Computed values

When Ti$_{3}$VRe$_{2}$O in Fd-3m is calculated with DFT (r2SCAN), the average volume per atom is 13.8 Å3/atom.

When LiCaMgSiN$_{3}$ in C2/m is calculated with DFT (r2SCAN), the average volume per atom is 11.5 Å3/atom.

We ran DFT (r2SCAN) on monoclinic Ga2S3 in Cc and found that its average volume per atom is 21.8 Å3/atom. As measured, it has a volume of 21.34 Å³/atom (294 K, diffraction).

When Ba3Sr2Sc4NbO13 in P4/mmm is calculated with DFT (r2SCAN), the average volume per atom is 14.6 Å3/atom.

We ran DFT (r2SCAN) on LaScS$_{3}$ in Pnma and found that its average volume per atom is 21.7 Å3/atom.

When Ge3Si in I-42d is calculated with hybrid DFT (HSE06), the average volume per atom is 22.1 Å3/atom.

When BeSc$_{2}$CO$_{2}$ in P6$_{3}$mc is calculated with DFT (r2SCAN), the average volume per atom is 10.6 Å3/atom.

When Gd$_{8}$AgGa$_{7}$O$_{24}$ in P-1 is calculated with DFT (r2SCAN), the average volume per atom is 11.5 Å3/atom.

When LiCu$_{3}$Zr$_{2}$O$_{6}$ in C2/m is calculated with DFT (r2SCAN), the average volume per atom is 13.0 Å3/atom.

When RaSiO$_{3}$ in C2/c is calculated with DFT (r2SCAN), the average volume per atom is 18.3 Å3/atom.

When W$_{2}$Si in P4$_{2}$/mnm is calculated with DFT (r2SCAN), the average volume per atom is 14.5 Å3/atom.

We ran DFT (r2SCAN) on La$_{12}$YAl$_{3}$N$_{6}$ in P4/mmm and found that its average volume per atom is 24.2 Å3/atom.

We ran DFT (r2SCAN) on Ni$_{2}$Rh$_{3}$Cd$_{2}$Zn$_{3}$Al in I4mm and found that its average volume per atom is 13.9 Å3/atom.

When La$_{3}$WO$_{7}$ in P2$_{1}$/m is calculated with r2SCAN+U, the average volume per atom is 14.9 Å3/atom.

We ran DFT (r2SCAN) on antiperovskite Ca3SnO in Pm-3m and found that its average volume per atom is 22.4 Å3/atom. In the lab, Ca3SnO (Pm-3m) shows a volume of 22.59 Å³/atom (diffraction).

We ran DFT (r2SCAN) on SrBe2WN4 in P31c and found that its average volume per atom is 13.3 Å3/atom.